First-principles data

| crystal | symmetry | case | experimental value | theory | remark | largest single-site spin moment (m<sub>max</sub>) [μB] |
|---|---|---|---|---|---|---|
| B2 Ca1 Co2 N1 | I4/mmm | (100) face, 6.9-Å-thick slab | - | HSE12s | - | 1.883 |
| RbKMnF6 | F-43m | - | - | TASK | - | 2.962 |
| Ga3Al5P8 | R3m | neutral Ga vacancy (site 3 of 3), 48-atom cell | - | HLE16 | - | 0.420 |
| chromium(V) fluoride | C2/c | - | - | r²SCAN+rVV10 | - | 0.883 |
| Tl2InTiCl6 | R-3 | - | - | MS-PBEl | - | 0.922 |
| SrPbZnReO6 | I-4 | - | - | HSE | - | 0.885 |
| vanadium(IV) oxide(R) | - | (101) face, 4.8-Å-thick slab | - | HSE | - | 0.870 |
| Ba2 Cr1 F1 O3 | P4/nmm | (100) face, 9.8-Å-thick slab | - | r²SCAN+rVV10 | - | 2.456 |
| O6 Ru1 Sr1 Te1 | P312 | - | - | GGA-PBEsol | - | 1.236 |
| rubidium hexafluororuthenate(V) | - | (11-20) film, around 8 angstroms thick, outermost fluorine swapped out for bromine | - | GGA-PBEsol | - | 1.575 |
| Al1 Cr1 F6 | R-3 | - | - | LMBJ | - | 2.740 |
| Cd12Zn4S4AsSe11 | P3m1 | - | - | WC | doubtful: the moment doesn't fit the electron count, so bands are partly filled on this k-mesh | 0.219 |
| O7 V2 Y2 | C2/m | (110) face, 5.3-Å-thick slab | - | HISS | - | 0.805 |
| Cu3 Nb2 O8 | P-1 | - | ordered moment = 0.89 μB (for Cu, the larger of two copper sites' moments, at 1.6 K, by neutron diffraction, on a powder) | r²SCAN | not the ground state | 0.681 |
| As2 Cu1 Mg2 O8 | P-1 | - | - | HLE16 | - | 0.511 |
| Cu1 Np1 O1 P1 | P4/nmm | - | - | HSE | - | 2.667 |
| Ba3Fe2BiO9 | P-3m1 | - | - | HSEsol | - | 3.934 |
| Ba1 Fe1 O5 Sr2 | - | (010) film, thickness t ≈ 12 Å (ordered-cell indices), S substitution at the outermost O sites | - | vdW-DF-cx | - | 3.362 |
| Ni1 O3 Pt1 | R-3 | - | - | r²SCAN+rVV10 | not the ground state | 1.632 |
| MoI3 | Pmmn | Se substituting for I (site 2 of 4), 1 in 24 | - | DFT-LDA | doubtful: the cell may not be fully relaxed | 2.338 |
| MnCu4Sn | Cm | - | MnCu4Sn (F-43m): ordered moment = 4.7 μB (for Mn, at 22 K, by neutron diffraction) | HISS | - | 4.572 |
| Ba1 O8 Ru2 | C2/m | (110) face, 9.4-Å-thick slab | - | HSE | - | 0.448 |
| Gd3 In1 O6 | Cmc2<sub>1</sub> | - | - | r²SCAN | - | 6.750 |
| Ce2SeF4 | R-3m | (10-11) surface, 3.5 Å film | - | GGA-PBEsol | - | 0.851 |